In the lab, W0.5Mo0.5SSe (alloy, P63/mmc) shows an optical gap of 1.74 eV (nanostructure, UV-Vis absorbance). rev-vdW-DF2 predicts that hexagonal ordered W₀.₅Mo₀.₅SSe [P6̄m2, hexagonal] (+1% uniaxial strain along [1-100], other dimensions held) has a theoretical band gap of 0.51 eV. optB88-vdW predicts that hexagonal WNbSe₄ [P6̄m2, hexagonal] has a density of states N(E) averaged over approximately E_F ± 0.2 eV of 0.498 states/eV per atom. DFT-PBEsol gives tetragonal Cs₂AuBiI₆ [P4/mmm, tetragonal] (on the lattice of Cs2AuInI6) (remark: doubtful) a density of states N(E) averaged over approximately E_F ± 0.2 eV of 0.152 states/eV per atom. PET-OMAD-S (machine-learned potential) gives NbMo [Cmmm] (+2.25% shear strain between [010] and [100]) a lowest zone-center optical phonon frequency (negative if imaginary) of 176.2 1/cm. DFT (r2SCAN) gives monoclinic InCu₇O₄ [C2/m, monoclinic] an atomic volume of 14.1 A^3/atom. Experiment gives unstrained LiTaO3 (R3c) a volume of 10.56 Å³/atom (diffraction). DFT-PBE gives LiTaO3 [C2/c] (-2% biaxial strain in the (100) plane) an atomic volume of 12.1 A^3/atom. PBE+D3(BJ) gives monoclinic VBrCl [Cm, monoclinic] (at 2 GPa) an atomic volume of 20.8 A^3/atom. As measured, unstrained Al2Cu (I4/mcm) has a volume of 14.96 Å³/atom (diffraction). DFT-PBEsol predicts that fluorite-type Al₂Cu [Fm3̄m, cubic] (-3% biaxial strain in the (001) plane) has an atomic volume of 15.1 A^3/atom. DFT (LDA) predicts that tetragonal SnCuO₂ [P4mm, tetragonal] (remark: doubtful) has a density of states N(E) averaged over approximately E_F ± 0.2 eV of 0.422 states/eV per atom. DFT-PBEsol gives orthorhombic MnFeNiO₄ [Imma, orthorhombic] (+1.6% uniaxial strain along [100]) an atomic volume of 9.9 A^3/atom. PBEsol+D3 gives trigonal ordered MgS₀.₇₅Te₀.₂₅ [P3m1, trigonal] a direction-averaged hole mass m_h (harmonic mean) of 0.459 m_e, a Voigt–Reuss–Hill shear modulus of 14.35 GPa, a Hill-averaged Young's modulus of 39.50 GPa, an elastic stiffness coefficient c11 of 76.69 GPa and an elastic stiffness coefficient c12 of 45.45 GPa. In experiments on MoO3 (Pnma), the formation enthalpy is -180.3 kcal/mol (orthorhombic MoO3 type, 298 K). r2SCAN+rVV10 predicts that alpha-molybdenum trioxide (remark: doubtful: it includes the strain energy of another functional's geometry) has a ΔH_f of -2.11 eV/atom. DFT-PBEsol gives B11 TiAg [P4/nmm] (at 3 GPa) (remark: doubtful) a density of states N(E) averaged over approximately E_F ± 0.2 eV of 0.496 states/eV per atom and an average v_F of 3.580 10⁵ m/s. PET-OMat-S (machine-learned potential) predicts that w-aluminum nitride (+2.4% biaxial strain in the (11-20) plane) has a strain energy of 15.01 meV/atom and a mean in-plane stress σ_∥ (positive = tensile) of 9.333 GPa. PBEsol+U gives MgCd2CuO4 [P3m1] a net magnetization of 0.13 μ_B/atom. DFT-PBE predicts that orthorhombic TaRe₂Mo₂P₅ [Amm2, orthorhombic] has a d_max from Ta to its first coordination shell of 2.499 Å.